Calculated properties

| Crystal | Space group | Theory | Remark | Static εr | experiment |
|---|---|---|---|---|---|
| Mn4Nb2O9 | P-3c1, No. 165 | revPBE | - | 27 | static permittivity 16 (at microwave frequency) |
| spinel cobalt chromite | - | r²SCAN+rVV10, with HSE06's ε∞ | - | 10 | - |
| Ca3Ga3TaSi2O14 | P321 | PBE0 | - | 26 | static permittivity 21.8 (along c, impedance) |
| ZnTa2O6 (zinc tantalate) | P42/mnm, No. 136 | revPBE | - | 53 | ZnTa2O6 (Pbcn): static permittivity 38 (ceramic, at microwave frequency) |
| hexagonal perovskite Ba5Nb4O15 | - | r²SCAN+rVV10 | - | 54 | static permittivity 40 (ceramic, at 16 GHz) |
| CdCl2-type cobalt(II) chloride | R-3m, No. 166 | PBE+U | - | 5 | - |
| BaTm2ZnO5 | Pnma, No. 62 | HSE | - | 19 | static permittivity 16.1 (at 9.9 GHz) |
| chalcopyrite cadmium germanium phosphide | - | r²SCANh | - | 12 | static permittivity 12.02 (chalcopyrite) |
| HoFeO3 (holmium orthoferrite) | Pnma, No. 62 | PBEsol+U | on the crystal relaxed again in that, with a U of 3.5 eV on Fe | 27 | - |
| BaGd2CuO5 | Pnma | GGA-PBE | - | 26 | static permittivity 16 (ceramic, microwave frequency) |
| BaZnF4 (barium zinc fluoride) | Cmc21, No. 36 | revPBE | - | 16 | - |
| wolframite-type MgMoO4 | P2/c | BLYP | - | 17 | MgMoO4 (C2/m): static permittivity 7 (polycrystal, microwave measurement) |
| t-zirconium dioxide | - | PBE0 | - | 52 | static permittivity 26 (tetragonal, ceramic, 298 K, at 100 kHz) |
| BaHo2ZnO5 | Pnma, No. 62 | HSEsol | - | 18 | static permittivity 17.2 (ceramic, at 9.8 GHz) |
| NiTa2O6 | P42/mnm | HSE06+D3 | D3 may have made this false | 27 | static permittivity 25 (ceramic, microwave frequency) |
| TmFeO3 | Pnma | r²SCAN+D3, with HSE06's ε∞ | - | 27 | - |
| MgO (magnesia) | - | r²SCAN+D4 | - | 10 | static permittivity 9.65 (cubic, 298 K) |
| neodymium aluminate perovskite | R-3c, No. 167 | r²SCAN | - | 24 | static permittivity 22.5 |
| AlAs (aluminum arsenide) | - | GGA-PBEsol | - | 12 | static permittivity 10.06 (300 K) |
| calcite calcium carbonate | - | r²SCANh | - | 8 | static permittivity 8 (calcite) |
| phenacite (beryllium silicate) | - | RPBE | - | 6 | static permittivity 6.21 (phenakite) |
| C-type scandia | - | r²SCAN+D3 | - | 15 | static permittivity 14.5 |
| cubic calcium fluoride | - | r²SCAN+D4 | - | 7 | static permittivity 6.8 (fluorite, 298 K, colourless) |
| montebrasite (LiAl(PO4)(OH)) | - | r²SCAN+rVV10 | - | 7 | - |
| α-antimony(III) telluride | - | BLYP | it relaxed far from the starting structure | 176 | static permittivity 168 (trigonal, in the basal plane) |
| Sr5Nb4O15 | P-3c1 | HSEsol | - | 54 | static permittivity 40 (polycrystal, 93% dense, microwave resonator) |
| rock salt cesium fluoride | Fm-3m, No. 225 | r²SCAN | - | 8 | static permittivity 8.108 (300 K) |
| LiI (lithium iodide) | Fm-3m, No. 225 | HSE | - | 22 | static permittivity 16.85 |
| SmPO4 (samarium orthophosphate) | P21/c, No. 14 | GGA-PBE | - | 12 | static permittivity 11.1 (ceramic, at microwave frequency) |
| BaNd2CuO5 | P4/mbm | r²SCAN+U, with HSE06's ε∞ | - | 21 | static permittivity 22.1 (ceramic, microwave frequency) |
| geikielite (MgTiO3) | R-3 | r²SCAN | - | 18 | static permittivity 17 |
| rock salt calcium sulphide | Fm-3m, No. 225 | GGA-PBE | - | 12 | static permittivity 9.3 |